First-principles data

zinc-blende ZnS (-1% [111] uniaxial strain) was studied in GW (G0W0 from PBE), where its calculated Eg equals 3.34 eV. Experiment gives unstrained ZnS (β, F-43m) a band gap of 3.6 eV (0 K).
La2Se2S (P-3m1) was studied in HSE06@PBE, where its calculated Eg equals 2.76 eV.
Within SCAN, Ga2Ge (I4/mcm, #140) is found to have a calculated Eg of 0.00 eV.
Within GW (G0W0 from PBE), KF (Fm-3m) (at 9 GPa) is found to have a calculated Eg of 10.82 eV. In the lab, KF (Fm-3m) at ambient pressure shows a band gap of 10.8 eV.
zinc-blende CdSe (F-43m, #216) ((001) in-plane biaxial strain of -1%) was studied in HSEsol, where its calculated Eg equals 1.43 eV. In experiments on unstrained CdSe (zincblende, F-43m), the band gap is 1.67 eV.
Within r²SCAN, V2CN (P-6m2, #187) is found to have a calculated Eg of 0.00 eV.
AlH3 (R-3c, #167) ((0001) in-plane biaxial strain of +0.75%) was studied in HSE06@PBE, where its calculated Eg equals 3.61 eV. When unstrained AlH3 (R-3c) is measured, the optical gap is 3.72 eV (powder, UV-vis diffuse reflectance absorption edge).
ordered In0.5Ga0.5N (R3m, #160) was studied in HSE06@PBE, where its calculated Eg equals 1.18 eV. In experiments on In0.5Ga0.5N (alloy, wurtzite, P63mc), the band gap is 1.75 eV (film, 295 K, optical absorption).
Within HSE06, rock-salt LaP (Fm-3m, #225) is found to have a calculated Eg of 0.00 eV.
1T-LiTiS2 (P-3m1) (+0.8% biaxial strain in the (11-20) plane) was studied in LDA, where its calculated Eg equals 0.00 eV.
Within HSE06@PBE, AlBN2 (P-4m2) (-1% biaxial strain in the (110) plane) is found to have a calculated Eg of 4.36 eV.
ordered Sn0.5Ge0.25Si0.25 (P-4m2, #115) (+1% [001] uniaxial strain) was studied in B3LYP, where its calculated Eg equals 0.97 eV.
SrS (Fm-3m, #225) (at the lattice parameters of BaS) was studied in HSE06, where its calculated Eg equals 3.69 eV. Experiment gives unstrained SrS (Fm-3m) a band gap of 4.1 eV.
In2AlP2Sb (I-4m2, #119) was studied in PBEsol0, where its calculated Eg equals 1.62 eV.
Within GW (G0W0 from PBE), rock-salt CaS (Fm-3m, #225) (at p = 2 GPa) is found to have a calculated Eg of 4.00 eV. Experiment gives CaS (Fm-3m) at ambient pressure a band gap of 4.4 eV.
Ca3Ag (Pm-3m) was studied in PBEsol, where its calculated Eg equals 0.00 eV.